Simulation summary

Formula & Space group & System & measured & Functional & Remark & Result \\
\hline
Ti$_7$MnGe$_4$ & C2/m, no. 12 & - & - & PBEsol & - & ΔH$_f$ -0.66 eV atom⁻¹ \\
AuSn$_2$ & R-3m, no. 166 & [11-20]–[0001] shear strain: +1.5% & - & r2SCAN & - & lowest zone-center optical phonon frequency (negative if imaginary) 88.33 cm⁻¹ \\
Mn$_3$Sn$_2$Al & Cmmm, no. 65 & - & - & PET-OMat-S (machine-learned potential) & not the ground state & lowest zone-center optical phonon frequency (negative if imaginary) 104.7 cm⁻¹ \\
Mg$_3$Sc$_2$Rh & P4/mmm, no. 123 & - & - & MACE-MPA-0 (machine-learned potential) & without LO-TO splitting & maximum zone-center phonon frequency (no LO-TO splitting) 214 cm⁻¹ \\
CdHg$_2$SeTe$_2$ & P3m1, no. 156 & - & - & HSE06 & - & atomic volume 33.4 A^3/atom \\
Rb$_2$CrF$_5$ & P4/mmm, no. 123 & +1.5% biaxial strain parallel to (001) & - & HSE03 & - & largest normal-mode wavenumber at the simulation cell's Brillouin-zone center 606.8 cm⁻¹; largest local spin magnetic moment μ$_{spin}$ 2.563 μB; total energy per atom referenced to zero strain 1.152 meV atom⁻¹; mean in-plane stress σ$_∥$ (positive = tensile) 0.623 GPa \\
Mo$_6$RuAl & Pm-3, no. 200 & - & - & PET-MAD-S 1.6 (machine-learned potential) & - & polycrystalline longitudinal elastic wave velocity v$_l$ 6.171 km s⁻¹; transverse acoustic velocity v$_T$ in polycrystalline form 3.464 km s⁻¹; θ$_D$^el 463.7 K \\
ordered HfS$_{1.25}$Te$_{0.75}$ & Pm, no. 6 & uniaxial ε_[100] = +1.6%, ε$_⊥$ = 0 & - & r²SCAN+D3(BJ) & without LO-TO splitting & maximum zone-center phonon frequency (no LO-TO splitting) 314 cm⁻¹ \\
SnSi5C6 & P3m1 & -2.4% biaxial strain in the (0001) plane & - & PBEsol & - & total energy per atom referenced to zero strain 22.33 meV atom⁻¹; mean in-plane stress σ$_∥$ (positive = tensile) -13.80 GPa \\
BaSrTiNbO$_6$ & F-43m, no. 216 & in the BaSrZrNbO$_6$ lattice & - & OFR2 & - & density of electronic states g(E) within roughly 0.2 eV on either side of the Fermi level 0.247 states/eV per atom \\
B33 NiTi & Cmcm & -1.5% biaxial strain in the (001) plane & unstrained NiTi (P21/m): volume 13.69 Å³/atom (diffraction) & PBEsol & - & atomic volume 13.1 A^3/atom \\
ordered LaP$_{0.25}$As$_{0.25}$Sb$_{0.5}$ & P2/m, no. 10 & uniaxially strained by +1% along [001] & - & HSE06 & - & atomic volume 31.7 A^3/atom \\
Cu3AsS4 & P-43m & +2% uniaxial strain along [110] & unstrained Cu3AsS4 (enargite, Pmn21): band gap 1.3 eV & HSE06 & doubtful & theoretical band gap 0.36 eV \\
Ta3In & Cmmm & - & - & optB86b-vdW & - & theoretical band gap 0.00 eV \\
Pb$_3$Si$_2$ & R-3m, no. 166 & - & - & TM & doubtful: it includes the strain energy of another functional's geometry & ΔH$_f$ 0.51 eV atom⁻¹ \\
Ti2Al & P-62m & - & - & PBEsol & without LO-TO splitting & maximum zone-center phonon frequency (no LO-TO splitting) 375 cm⁻¹ \\